| crystal | space group | functional | calculated band gap [eV] | expt. |
|---|---|---|---|---|
| Li₂MnN₃ | Cmc2₁, no. 36 | r2SCAN | 0.27 | - |
| thallium(III) oxyfluoride | P6₃mc, no. 186 | HSE06 | 1.46 | - |
| LiBaI₃ | Imma, no. 74 | HSE06 | 4.08 | - |
| SrCaCl₂F₂ | P4mm, no. 99 | HSE06 | 7.21 | - |
| Ce₂B₃C₅ | Amm2, no. 38 | r2SCAN | 0.00 | - |
| KLuW | C2/c, no. 15 | HSE06 | 5.04 | - |
| Li4BaBi2 | R-3m | HSEsol | 0.82 | - |
| SrZr(BO₃)₂ | R3̄, no. 148 | HSE06 | 6.52 | - |
| FeNiSi | Pnma, no. 62 | r2SCAN | 0.00 | - |
| Rb₂MoSCl₄ | C2/m, no. 12 | r²SCAN+U+rVV10 | 0.11 | - |
| RbGaBr4 | I41/a | HSE06 | 4.50 | - |
| Na2MnGeO4 | Pc | r²SCAN+rVV10 | 1.73 | - |
| GdY2ScO6 | P-1 | PBE | 3.73 | - |
| ScNiC₂ | P4/nmm, no. 129 | PBE | 0.00 | - |
| lithium trifluoroberyllate | Pbca, no. 61 | r²SCAN0 | 12.16 | - |
| OsOF₃ | Aem2, no. 39 | r2SCAN | 1.12 | - |
| BaHgSe₂ | Pmc2₁, no. 26 | HSEsol | 1.54 | band gap = 1.56 eV (optical diffuse reflectance spectroscopy) |
| CaCrO4 | I41/amd | HSE06 | 3.70 | - |
| MgZrCo4 | F-43m | PBE | 0.00 | - |
| Tl₂Ag₂SnS₄ | Ibam, no. 72 | HSE06 | 2.22 | - |
| β-zinc diphosphide | P2₁/c, no. 14 | DD-RSH-CAM with spin-orbit coupling | 1.46 | band gap = 1.6 eV (beta, monoclinic, exciton optical spectroscopy) |
| Ca3Ge2O4Te3 | R3m | DD-r²SCANH with spin-orbit coupling | 2.69 | - |
| BaSb | P63/mmc | r²SCAN+rVV10 | 0.40 | - |
| dilithium carbonate | C222₁, no. 20 | r2SCAN | 6.11 | Li2CO3 (C2/c): optical gap = 7.5 eV (roughly, between 7.1 and 7.6 eV by the onset's assumed shape, at 295 K, by reflection electron energy loss spectroscopy) |
| RbNiF4 | I4/mcm | r2SCAN | 0.00 | - |
| EuYBi | I4/mmm, no. 139 | r²SCAN+rVV10 | 0.00 | - |
| K2CuAuCl6 | I4/mmm | HSE06 | 0.51 | - |
| Rb₂AuRhI₆ | P2₁/c, no. 14 | r²SCAN+rVV10 | 0.25 | - |
| europium(II) chloride fluoride | P4/nmm, no. 129 | r2SCAN | 1.07 | - |
| TiTeCl₂ | C2/m, no. 12 | r²SCAN+U+rVV10 | 0.57 | - |
| Ti₆PbBi | Pm3̄, no. 200 | r2SCAN | 0.00 | - |
| NaBaAs | P63/mmc | DD-RSH-CAM with spin-orbit coupling | 1.20 | - |